Mg2ZnNiF8 in P-1 by HSE06 → maximum local spin moment 1.797 μ_B
(001)-oriented CaMgPd surface in No. 62, d_slab = 12.6 Å by r2SCAN+SOC → work function Φ 2.81 eV
Cl6IrK2Na in No. 87 by HSE06 → calculated widest band gap in the vicinity of the Fermi level 3.285 eV, calculated ε(lowest unoccupied) − ε(highest occupied) 3.285 eV
La2O4Sr in No. 227 by PBEsol+D3 → calculated widest band gap in the vicinity of the Fermi level 3.720 eV, calculated ε(lowest unoccupied) − ε(highest occupied) 3.720 eV
AlCrMn in No. 107 by MACE-MPA-0 (machine-learned potential) → elastic modulus C44 116.1 GPa, νH 0.230, longitudinal acoustic velocity (polycrystalline average) 6.810 km s⁻¹, S-wave velocity of the polycrystalline material 4.032 km s⁻¹, Debye temperature from elastic constants 577.8 K
(100)-oriented Ge2HfTa2 surface in No. 127, d_slab = 10.4 Å by r2SCAN+SOC → density of states N(E) averaged over approximately EF ± 0.2 eV 0.627 states/eV per atom
Se4SnZn2 in No. 82, indium-on-tin substitution, sublattice concentration 1/5 by PBEsol → energy of substitution 0.40 eV
AlGa4La5 in No. 123 by MACE-MPA-0 (machine-learned potential) → elastic modulus C44 36.69 GPa, νH 0.302, longitudinal acoustic velocity (polycrystalline average) 3.644 km s⁻¹, S-wave velocity of the polycrystalline material 1.942 km s⁻¹, Debye temperature from elastic constants 215.7 K
AsBa2GaPt6 in No. 166 by HSE06 (remark: doubtful: it includes the strain energy of another functional's geometry) → formation energy from the elements -0.83 eV per atom
CN2NbZr2 in No. 164, silicon-on-carbon substitution, 11.1% Si doping by r2SCAN → cell parameter a 3.255 Å, c-axis lattice parameter 7.926 Å, doped-site bond distance d_avg, averaged over the 6 nearest neighbours 2.474 Å, volumetric strain based on volume per atom 1.864 %
AgGe2Ir in No. 31 by r2SCAN → density of states N(E) averaged over approximately EF ± 0.2 eV 0.308 states/eV per atom
rhombohedral graphite (carbon), substitutional lithium, sublattice concentration 1/64 by r2SCAN+rVV10 (remark: doubtful: the cell's symmetry or starting geometry may have kept it from a lower structure) → doped-site bond distance d_avg, averaged over the 3 nearest neighbours 2.064 Å
Ca6PSb5 in No. 157 by HSE06 (remark: doubtful: it includes the strain energy of another functional's geometry) → formation energy from the elements -1.01 eV per atom
Hf3Se3Te5Zr in No. 156, neutral hafnium interstitial, 48 atoms/cell by rev-vdW-DF2 → density of states N(E) averaged over approximately EF ± 0.4 eV 0.322 states/eV per atom
(110)-oriented SbScSe surface in No. 129, d_slab = 8.0 Å by r2SCAN+rVV10 → E_surf 0.66 J/m2
(10-10)-oriented AlCo3Sc2 surface in No. 194, d_slab = 4.3 Å by PBEsol → magnetic moment per atom 0.38 μB/atom
BaMg2Si2 in I4/mmm by MACE-MPA-0 (machine-learned potential) → mean atomic volume 23.9 A^3/atom [measured: volume = 23.98 Å³/atom (diffraction)]
Pd7Sn in Fm-3m by LAK → density of states N(E) averaged over approximately EF ± 0.4 eV 1.037 states/eV per atom
CaRu2Ga3 in Cmcm by LDA → calculated electronic band gap 0.00 eV
(100)-oriented In3MgSr surface in No. 119, d_slab = 4.7 Å by MACE-MPA-0 (machine-learned potential) → E_surf 0.56 J/m2
Ge3Si2Sn3 in No. 8 by SevenNet-l3i5 (machine-learned potential) → bulk elastic modulus 59 GPa
(11-20)-oriented Ge4S2SeTe surface in No. 160, d_slab = 7.8 Å by HSEsol → calculated Eg^dir 1.593 eV
AuBi2Mg6 in No. 189, neutral antisite bismuth on the magnesium sublattice (10-fold site), 27 atoms/cell by r2SCAN → mean outward displacement of first-shell atoms from the defect site 0.094 Å, maximum host-atom displacement 0.249 Å
AuIn3Pd5 in No. 193, neutral gold vacancy, 36 atoms/cell by HSE06 → density of states N(E) averaged over approximately EF ± 0.4 eV 0.286 states/eV per atom
Cl4OOsTl, arsenic-on-oxygen substitution in a sheet, sublattice concentration 1/4 by HSE06 → work function Φ 6.65 eV
AlCaGa2Pd4 in No. 166, neutral palladium vacancy (14-fold site), 32 atoms/cell by r2SCAN → mean outward displacement of first-shell atoms from the defect site -0.029 Å, maximum host-atom displacement 0.188 Å
(100)-oriented Al2InNP2 surface in No. 44, d_slab = 7.5 Å by HSE12s → ionization energy 6.09 eV
(10-10)-oriented Ni2Si6Ti surface in No. 164, d_slab = 6.4 Å by TM (remark: doubtful: it includes the strain energy of another functional's geometry) → E_surf 1.82 J/m2
V3CrRh20 in Fmm2 by PBEsol → density of states N(E) averaged over approximately EF ± 0.4 eV 1.119 states/eV per atom, highest phonon frequency at q = 0 for the cell used in the calculation 271.9 cm^-1, enthalpy of mixing ΔH_mix from the P-62m end members CrRh5 and VRh5 -1.645 meV atom⁻¹
RbNa4I5 in C2/m, (010) surface, 4.6 Å film by r2SCAN → E_surf 0.17 J/m2
Ba2PtSi in No. 38, cesium-on-barium substitution (next to 6 Ba, 3 Pt and 4 Si), sublattice concentration 1/16 by r2SCAN → density of states N(E) averaged over approximately EF ± 0.4 eV 0.548 states/eV per atom
CCo2HfSi in No. 63, neutral oxygen interstitial, 30 atoms/cell by PBEsol+U → density of states N(E) averaged over approximately EF ± 0.4 eV 0.635 states/eV per atom